Computed values

rev-vdW-DF2 run on chalcopyrite InCuS2 [I-42d, #122] finished: longitudinal speed of sound = 4.64 km/s, transverse speed of sound = 2.28 km/s, Debye temperature = 271 K [experiment: Debye temperature = 264 K (chalcopyrite)]
OFR2 run on fcc Pt finished: longitudinal speed of sound = 4.07 km/s, transverse speed of sound = 1.60 km/s, Debye temperature = 218 K [experiment: longitudinal speed of sound = 3.96 km/s (298 K), transverse speed of sound = 1.73 km/s (293 K), Debye temperature = 226 K (from elastic constants)]
rVV10 run on Ni3TeO6 [R3, #146] finished: longitudinal speed of sound = 6.52 km/s, transverse speed of sound = 3.39 km/s, Debye temperature = 511 K
vdW-DF-cx run on spinel V2CuS4 finished: longitudinal speed of sound = 5.84 km/s, transverse speed of sound = 2.80 km/s, Debye temperature = 369 K
r2SCAN meta-GGA run on YAB (YAl3B4O12) finished: longitudinal speed of sound = 9.38 km/s, transverse speed of sound = 4.97 km/s, Debye temperature = 786 K [experiment: Debye temperature = 820 K (calorimetric, approximate, from specific heat at 1.5-25 K)]
rVV10 run on β-pyrochlore Os2KO6 finished: longitudinal speed of sound = 5.93 km/s, transverse speed of sound = 3.43 km/s, Debye temperature = 460 K [experiment: Debye temperature = 280 K (β-pyrochlore)]
DFT (PBE) run on Ga4Mn [Im-3m, #229] finished: longitudinal speed of sound = 5.26 km/s, transverse speed of sound = 3.18 km/s, Debye temperature = 403 K [experiment: Debye temperature = 389 K (cubic PtHg4 type, calorimetric, relaxation calorimetry)]
optB86b-vdW run on Bi4Pd3Ce3 [I-43d, #220] finished: longitudinal speed of sound = 3.53 km/s, transverse speed of sound = 1.85 km/s, Debye temperature = 212 K
vdW-DF-cx run on YB6 [Pm-3m, #221] finished: longitudinal speed of sound = 8.55 km/s, transverse speed of sound = 4.46 km/s, Debye temperature = 615 K [experiment: Debye temperature = 570 K (diffraction, x-ray)]
optB86b-vdW run on cubic Si3N4 finished: longitudinal speed of sound = 12.6 km/s, transverse speed of sound = 7.98 km/s, Debye temperature = 1273 K [experiment: longitudinal speed of sound = 12.55 km/s (cubic spinel (gamma), ceramic, Brillouin scattering), transverse speed of sound = 7.84 km/s (cubic spinel (gamma), ceramic, Brillouin scattering); Si3N4 (phase not stated): Debye temperature = 1248 K]
BLYP run on Heusler LiPd2Ge [Fm-3m] finished: longitudinal speed of sound = 3.90 km/s, transverse speed of sound = 1.56 km/s, Debye temperature = 197 K [experiment: Debye temperature = 244 K (from the heat capacity's T³ term, on a polycrystal)]
optB86b-vdW run on fluorite CdF2 [Fm-3m, #225] finished: longitudinal speed of sound = 4.81 km/s, transverse speed of sound = 2.19 km/s, Debye temperature = 304 K [experiment: longitudinal speed of sound = 4.838 km/s (fluorite, 295 K, Hill average of single-crystal constants, ultrasonic pulse), transverse speed of sound = 2.26 km/s (fluorite, 295 K, Hill average of single-crystal constants, ultrasonic pulse), Debye temperature = 317 K (CaF2 type, 298 K, diffraction, X-ray Debye-Waller factors)]
BEEF-vdW run on NiLuSi3 [Cmmm, #65] finished: longitudinal speed of sound = 5.93 km/s, transverse speed of sound = 3.52 km/s, Debye temperature = 461 K
MS2 run on pyrite-type PtAs2 finished: longitudinal speed of sound = 5.18 km/s, transverse speed of sound = 3.04 km/s, Debye temperature = 383 K [experiment: Debye temperature = 325 K (approximate)]
PBE+D3 run on Sr [Fm-3m, #225] finished: longitudinal speed of sound = 2.81 km/s, transverse speed of sound = 1.60 km/s, Debye temperature = 130 K [experiment: longitudinal speed of sound = 2780 m/s (α (Cu type, fcc)), transverse speed of sound = 1.45 km/s, Debye temperature = 147 K (0 K, calorimetric)]
vdW-DF-cx run on FeSi-type GaPd finished: longitudinal speed of sound = 4.77 km/s, transverse speed of sound = 2.40 km/s, Debye temperature = 327 K
revPBE run on Ir3Ge7-type Mo3Sb7 finished: longitudinal speed of sound = 4.57 km/s, transverse speed of sound = 2.51 km/s, Debye temperature = 293 K [experiment: Debye temperature = 283 K (polycrystal, calorimetric, relaxation calorimetry)]
DFT-LDA run on α-Bi2O3 finished: longitudinal speed of sound = 3.56 km/s, transverse speed of sound = 1.89 km/s, Debye temperature = 247 K [experiment: Debye temperature = 316 K (α)]
PBE+D3 run on rock-salt TiN finished: longitudinal speed of sound = 10.1 km/s, transverse speed of sound = 6.05 km/s, Debye temperature = 943 K [experiment: longitudinal speed of sound = 9.4 km/s (Brillouin scattering), transverse speed of sound = 5.72 km/s (Brillouin scattering), Debye temperature = 636 K (B1, calorimetric, computed per mole of metal atoms only, low-temperature specific heat)]
MS2 run on rhombohedral Bi2Te3 [R-3m, #166] finished: longitudinal speed of sound = 2.07 km/s, transverse speed of sound = 1.31 km/s, Debye temperature = 121 K [experiment: longitudinal speed of sound = 2.8 km/s (polycrystal, 300 K, resonant ultrasound), transverse speed of sound = 1.55 km/s (polycrystal, 300 K, resonant ultrasound), Debye temperature = 155 K (calorimetric, low-temperature limit)]
vdW-DF2 run on beta-FeSi2 finished: longitudinal speed of sound = 7.79 km/s, transverse speed of sound = 4.74 km/s, Debye temperature = 658 K [experiment: Debye temperature = 630 K (0 K, calorimetric, heat capacity)]
AM05 run on double perovskite WNiBa2O6 finished: longitudinal speed of sound = 5.46 km/s, transverse speed of sound = 3.00 km/s, Debye temperature = 424 K
r2SCAN meta-GGA run on layered VLiO2 [R-3m, #166] finished: longitudinal speed of sound = 7.59 km/s, transverse speed of sound = 4.48 km/s, Debye temperature = 709 K
DFT-LDA run on ζ-Fe2N-type V2C finished: longitudinal speed of sound = 8.64 km/s, transverse speed of sound = 4.67 km/s, Debye temperature = 711 K [experiment: V2C (phase not stated): Debye temperature = 490 K (calorimetric, low-temperature specific heat)]